Computed values

PBE0 run on Ni2O4Si (No. 227) finished: bulk modulus B = 225 GPa; vs expt.: bulk modulus 214 GPa (γ (spinel), 298 K, isothermal)
revPBE+D3 run on Nb (No. 229) finished: bulk modulus B = 188 GPa; vs expt.: bulk modulus 171 GPa (bcc)
optB86b-vdW run on delafossite CoO2Pd finished: bulk modulus B = 217 GPa; vs expt.: bulk modulus 224 GPa (3-layer polytype, powder, high-pressure XRD to 10 GPa)
DFT-PBE run on Rb4Ge(P2S6)2 (C2/c) finished: computed electronic band gap = 2.17 eV; vs expt.: Rb4Ge(P2S6)2 (monoclinic): band gap 3.0 eV
r2SCAN+rVV10 run on cubic perovskite Cl3MnTl finished: bulk modulus B = 42 GPa
RPA run on rutile CoF2, structure from r2SCAN with a Hubbard U correction (remark: from ferromagnetic hcp Co and F₂ molecules) finished: ΔHf = -2.20 eV atom⁻¹; vs expt.: formation enthalpy -671.5 kJ/mol, or -2.32 eV/atom (298.15 K)
CAM-B3LYP run on CsLaO12P4 (No. 4), at the r²SCAN equilibrium geometry finished: computed electronic band gap = 10.18 eV
rVV10, Reuss's bound, as under hydrostatic pressure run on Mn3O4 (I41/amd) finished: bulk modulus B = 123 GPa; vs expt.: bulk modulus 137.4 GPa